Calculations on lutetium copper oxide (LuCuO3) (Pm-3m) with SevenNet-0 (machine-learned potential) yield a formation energy of -1.7 eV/atom.
Calculations on neptunium iridium silicide (NpIr2Si2) (P4/nmm) (+2.25% strain along the [001] axis, no transverse cell relaxation) with PBEsol (remark: not the ground state) yield a calculated band gap of 0.0 eV.
Calculations on Rh2Co3 intermetallic (I4/mmm) with LDA yield a density of states within about 0.2 eV of the Fermi level of 1.404 states/eV per atom, a spin polarisation near the Fermi level of -16.25 % and a largest spin moment on one atom of 1.577 μB.
Calculations on ordered Sr0.5Ca0.5O (R-3m) (under biaxial strain of +2% in the (0001) plane, other dimensions fixed) with r²SCAN yield a hole mass (harmonic mean over directions) of 0.964 m_e, an energy relative to the unstrained cell of 8.618 meV/atom and a mean in-plane stress, positive in tension of 4.560 GPa.
Calculations on tantalum niobium tungsten carbide (TaNb6WC4) (P3m1) with r²SCAN yield a volume of 14 Å³/atom.
Calculations on C22H14 (P-1) (at a pressure of 2 GPa) with HSE06+D3 yield a lattice constant b of 7.309 Å, a lattice constant c of 14.01 Å, a density of 1.542 g/cm³, a mean distance to the nearest neighbour of 1.149 Å, a shortest distance from C to its first shell of neighbours of 1.080 Å and a longest distance from C to its first shell of neighbours of 1.443 Å. When C22H14 (P-1) is measured, a = 6.266, b = 7.775, c = 14.53 Å (single crystal, 300 K, single-crystal XRD, on the paper's own axes).
With mBJ, we obtain for alpha-CsReO4 (I41/amd) (remark: doubtful) a hole mass (harmonic mean over directions) of 4.787 m_e.
With rev-vdW-DF2, we obtain for AlGa5N5As (P-6m2) a reflectance at 589 nm of 31.86 %, a refractive index at 589 nm of 3.522, an extinction coefficient at 589 nm of 0.479, a refractive index at 193 nm of 1.651 and an extinction coefficient at 193 nm of 2.258.
With HSE06+BSE, we obtain for Sr2MgAsPO8 (R3m) a reflectance at 589 nm of 8.343 % and a refractive index at 589 nm of 1.812.
Calculations on C5H12Cl2N4OZn (P-1) (at 1.5 GPa) with HSE06+D3(BJ) yield a mean electron effective mass of 2.75 m_e.
Calculations on MgCdSe2 (P-4m2) with AM05 yield a shear modulus (Hill average) of 15.77 GPa, a Young's modulus (Hill average) of 42.57 GPa, an elastic constant C11 of 73.98 GPa, an elastic constant C12 of 28.16 GPa and an elastic constant C13 of 40.90 GPa.
Calculations on Na2ZnSiSe4 (I-4) (at a pressure of 6 GPa) with TASK yield a mean electron effective mass of 0.85 m_e.
Calculations on ordered ScTeCl0.5Br0.5 (Cm) with r2SCAN+D3(BJ) (remark: doubtful) yield a mean electron effective mass of 1.45 m_e.
Calculations on ruthenium palladium nickel silicide (RuPd3Ni2Si3) (Amm2) with HSE06 yield a formation energy of -0.7 eV/atom.
Calculations on neptunium palladium silicide (NpPd2Si2) (I4/mmm) ((110) in-plane biaxial strain of +1.2%) with r²SCAN (remark: not the ground state; doubtful: the result may have an error that comes from the set-up or the analysis) yield a largest spin moment on one atom of 3.672 μB.
Calculations on VMoS2Se2 (R3m) ((0001) in-plane biaxial strain of -0.8%) with r2SCAN+D3(BJ) yield a strain normal to the (0001) plane of 0.404 %.